Computed values

PBEsol+DMFT at 600 K gives BaLaCoRuO6 (space group P-1) a relative spectral weight of the magnetic ions at the poorer edge of that gap of 36 %.
DFT-r2SCAN predicts that SrZnSn₅ (space group Cc) has a crystallographic density D_x of 5.51 g/cm³, a signed distance to the hull of all other phases (positive above) of 73 meV per atom and an E_coh of 2.99 eV/atom.
DFT-r2SCAN predicts that FeCo2Al4 (space group R-3m) has a ΔH_f of -0.33 eV/atom.
DFT-r2SCAN gives La₃Hf₄N₃ (space group P2₁/m) (remark: the magnetic order is undecided) a maximum atomic magnetic moment μ_max of 0.10 μB, a magnetisation μ_0M of 0.01 T and a magnitude of the spin polarisation of the Fermi-level density of states of 1 %.
DFT-r2SCAN predicts that Hf₃CdB₄ (space group P3m1) has an incompressibility of 169 GPa.
DFT-HSE06 predicts that YBiOS₂ (space group P4/nmm) has a computed direct band gap of 1.14 eV.
r2SCAN+U predicts that hexagonal FeScO₃ has an incompressibility of 186 GPa.
DFT-r2SCAN gives FeB₇ (space group Imm2) a total magnetic moment per atom of 0.00 μ_B/atom.
DFT-r2SCAN predicts that KTlBiF₆ (031) (space group Pmmm) has an E_surf of 0.25 J/m2.
r2SCAN+rVV10 predicts that Hf₂MoO₇ (space group Cc) has a crystallographic density D_x of 8.11 g/cm³, a signed distance to the hull of all other phases (positive above) of 48 meV per atom and an E_coh of 7.04 eV/atom.
DFT-r2SCAN gives BaMn2N2 (space group C2/c) a crystallographic density D_x of 6.11 g/cm³, a signed distance to the hull of all other phases (positive above) of 4 meV per atom and an E_coh of 4.29 eV/atom.
r2SCAN+rVV10 predicts that FeNbTe₂ (0001) (space group P3m1) has an E_surf of 0.19 J/m2.
r2SCAN+U gives NiV₂O₅ (space group P1̄) a crystallographic density D_x of 4.54 g/cm³ and a signed distance to the hull of all other phases (positive above) of 24 meV per atom.
DFT-r2SCAN gives Ba₂RhNbO₆ (space group Fm3̄m) a total magnetic moment per atom of 0.00 μ_B/atom.
AFQMC on cohesion (against r2SCAN) gives low quartz (silicon(IV) oxide) an AFQMC correction to the cohesive energy of 0.00 eV/atom.
DFT-r2SCAN predicts that Mn₅FeCo₄ (space group P4/mmm) has a V/N of 11.9 Å³/atom.
a photovoltaic cell's simulation (drift-diffusion, with HSE06's gap and AMSET on r2SCAN's bands) gives MgGaAlSnAs4 (space group I-4) a solar cell efficiency of 17.1 %, a fill factor (FF) under sunlight of 77 %, a short-circuit photocurrent normalised to incident solar power of 332 mA/W and an open-circuit voltage under solar illumination of 0.67 V.
r2SCAN+U gives K₂Mn₇Fe₄O₂₀(OH)₂ (space group Cm) a crystallographic density D_x of 4.57 g/cm³ and a signed distance to the hull of all other phases (positive above) of 34 meV per atom.
r2SCAN+rVV10 gives RbN (space group Immm) a total magnetic moment per atom of 0.00 μ_B/atom.
DFT-r2SCAN predicts that CaBe₄CN₂ (space group R3̄m) has a crystallographic density D_x of 2.94 g/cm³, a signed distance to the hull of all other phases (positive above) of 60 meV per atom and an E_coh of 5.15 eV/atom.
r2SCAN+rVV10 predicts that Na₁₂Mg₂W₃O₁₇ (space group P1̄) has a V/N of 11.2 Å³/atom.
r2SCAN+rVV10 predicts that Sc4As2S3 (space group C2) has a crystallographic density D_x of 3.78 g/cm³, a signed distance to the hull of all other phases (positive above) of 16 meV per atom, an E_coh of 5.51 eV/atom and a DOS at E_F of 0.06 per eV per atom.
r2SCAN+U predicts that Fe₃O₅ (space group C2/c) has an incompressibility of 186 GPa.
r2SCAN+rVV10 gives YAu3S3 (space group C2/c) a crystallographic density D_x of 8.30 g/cm³, a signed distance to the hull of all other phases (positive above) of 1 meV per atom and an E_coh of 4.48 eV/atom.
DFT-r2SCAN gives FeZnGaGe (space group P2₁/c) a V/N of 15.5 Å³/atom.
r2SCAN+rVV10 predicts that MoAgAsS (space group P-6m2) has a V/N of 18.1 Å³/atom.
DFT-r2SCAN predicts that MoAlB MAB phase (space group Cmcm) has an incompressibility of 225 GPa. As measured, MoAlB (Cmcm) has a bulk modulus of 232.9 GPa (layered orthorhombic MoAlB, ceramic, 300 K, resonant ultrasound spectroscopy).
r2SCAN+rVV10 predicts that RhSiSb (space group R3̄m) has a total magnetic moment per atom of 0.00 μ_B/atom.
r2SCAN+rVV10 gives LaCr₂As₃ (space group P6₃/mmc) a total magnetic moment per atom of 0.00 μ_B/atom.
r2SCAN+rVV10 gives Ac₃MgAgAs₄ (space group R3m) a crystallographic density D_x of 7.19 g/cm³, a signed distance to the hull of all other phases (positive above) of -2 meV per atom and an E_coh of 4.53 eV/atom.
DFT-r2SCAN predicts that KBa2RuNb2O9 (space group P2/m) has a min(E_non-FM) − E_FM of -6 meV per magnetic atom.
r2SCAN+rVV10 predicts that Rb₃SmSb₂ (space group Pccm) has a crystallographic density D_x of 3.86 g/cm³ and a signed distance to the hull of all other phases (positive above) of 41 meV per atom.